Simulation summary

[PBE+U] ZnNi₇O₈ [Amm2]: atomic volume = 11.1 Å3/atom
[DFT (LDA)] ordered Ba₀.₇₅Ca₀.₂₅F₂ [Pm3̄m]: average electronic part of the relative permittivity = 2.363, direction-averaged n(0) = 1.537, refractive index difference ne − no = 0.000
[DFT-PBE] SiGe5N8 [I-4], +0.75% biaxial strain in the (001) plane: average electron effective mass = 0.24 mₑ
[DFT (r2SCAN)] Al₆WNb [P4/mmm]: lattice parameter a = 3.820 Å, lattice parameter c = 8.395 Å, ρ_calc = 5.946 g cm⁻³, mean NN distance = 2.701 Å, minimum first-shell distance around Al = 2.701 Å, largest Al–ligand distance in the first coordination shell = 2.865 Å
[DFT-PBE] In₃PSb₂ [P3m1] (remark: without LO-TO splitting): top zone-centre optical mode = 281 cm-1
[SevenNet-0 (machine-learned potential)] gamma-lithium beryllium silicate: atomic volume = 9.3 Å3/atom; vs experiment: Li2BeSiO4 (Pc): volume 8.88 Å³/atom (diffraction)
[PET-OMAD-S (machine-learned potential)] Nb₃Zr₃CN₅ [Cm]: atomic volume = 11.2 Å3/atom
[DFT-PBEsol] CrZnTe₂ [Pmmm] (remark: not the ground state): ρ_calc = 6.954 g cm⁻³, mean NN distance = 2.805 Å, lattice parameter a = 3.922 Å, cell parameter along the b axis = 4.011 Å, lattice parameter c = 5.655 Å, mean bond length between the Cr site and its 6 nearest neighbours = 2.813 Å
[PBE+D3] MgCuS₂ [P6̄m2] (remark: doubtful: it includes the strain energy of another functional's geometry): formation energy per atom = -0.61 eV/atom
[DFT-PBEsol] GeSiCSn [R3m], uniaxially strained by -2% along [0001]: lattice parameter a = 3.738 Å, lattice parameter c = 17.99 Å, ρ_calc = 5.296 g cm⁻³, mean NN distance = 2.085 Å, minimum first-shell distance around Si = 1.876 Å, largest Si–ligand distance in the first coordination shell = 1.876 Å
[DFT-PBE] β-trisilicon tetranitride, uniaxially strained by -2% along [11̄00]: atomic volume = 10.5 Å3/atom; vs experiment: unstrained Si3N4 (P63/m): volume 10.39 Å³/atom (200 K, diffraction)
[DFT-PBEsol] In₂Sc₂YN₅ [R3̄m]: lattice parameter a = 3.297 Å, lattice parameter c = 39.34 Å, ρ_calc = 6.436 g cm⁻³, mean NN distance = 2.299 Å